First-principles data

Compound & Symmetry & Functional & Remark & E$_f$ [eV atom⁻¹] & observed \\
\hline
intermetallic ThPb & R-3m, #166 & r2SCAN & - & -0.3 & - \\
3R β-CuCNS & R3m & RPA@r2SCAN & - & 0.1 & - \\
Sc$_2$AsSe & Pmmn, #59 & PBEsol & - & -1.6 & - \\
Cu$_3$AsSe$_4$ & P-43m, #215 & PET-OMat-S (machine-learned potential) & - & -0.1 & Cu3AsSe4 (I-42m): formation enthalpy -146.3 kJ/mol (powder, 298 K, EMF) \\
Nb$_4$SiC$_3$ MAX phase & - & TM & doubtful: it includes the strain energy of another functional's geometry & -0.7 & - \\
ZnS & Cmcm & r2SCAN+rVV10 & - & -0.7 & ZnS (F-43m): formation enthalpy -1.068 eV/atom \\
In$_2$SbSe & R-3m, #166 & PBEsol & - & -0.2 & - \\
intermetallic Ni$_3$Ag$_2$PtCu$_9$ & Cm, #8 & r2SCAN & doubtful & 0.1 & - \\
MgCd$_2$Zn$_3$Te$_6$ (magnesium cadmium zinc telluride) & Cm, #8 & r2SCAN & - & -0.6 & - \\
Hf$_4$GaO$_8$ (hafnium gallium oxide) & F-43m, #216 & HSE06 & - & -2.9 & - \\
Pt2S2SeTe & P21/m & PET-OMat-S (machine-learned potential) & doubtful: it relaxed to a cell whose proportions differ from the given one's by over 8% & -0.4 & - \\
Hf$_2$N (hafnium nitride) & I4$_1$/amd, #141 & vdW-DF-cx & doubtful: it includes the strain energy of another functional's geometry & -1.5 & - \\
HfMo$_2$O$_8$ (hafnium molybdenum oxide) & P-3m1, #164 & rev-vdW-DF2 & - & -2.6 & - \\
Pb$_3$Zn$_2$Te$_5$ (lead zinc telluride) & Cm, #8 & r2SCAN & doubtful: it includes the strain energy of another functional's geometry & -0.4 & - \\
intermetallic LaAu & Pnma, #62 & AM05 & doubtful: it includes the strain energy of another functional's geometry & -0.8 & - \\
intermetallic CaYCo$_2$Ga & Imm2, #44 & MACE-MPA-0 (machine-learned potential) & - & -0.3 & - \\
Ruddlesden-Popper Sr$_2$HfO$_4$ & I4/mmm, #139 & BLYP & - & -3.5 & - \\
SnPo & F-43m, #216 & PET-MAD-S 1.6 (machine-learned potential) & - & 0.1 & - \\
Pb$_2$ZnTe$_3$ (lead zinc telluride) & Immm, #71 & HSE06 & doubtful: it includes the strain energy of another functional's geometry & -0.4 & - \\
CuBiO$_2$ (copper bismuth oxide) & Pma2, #28 & r2SCAN & - & -0.8 & - \\
Sr$_2$Co$_2$O$_5$ (strontium cobalt oxide) & P4/mmm, #123 & PBEsol & doubtful & -1.9 & - \\
ordered ScAs$_{0.75}$P$_{0.25}$ & Pm-3m, #221 & PBEsol & - & -1.4 & - \\
BaPd2Al5 & Immm & PBEsol & - & -0.6 & - \\
K2AgAuO2 & C2/m & r2SCAN & - & -0.9 & - \\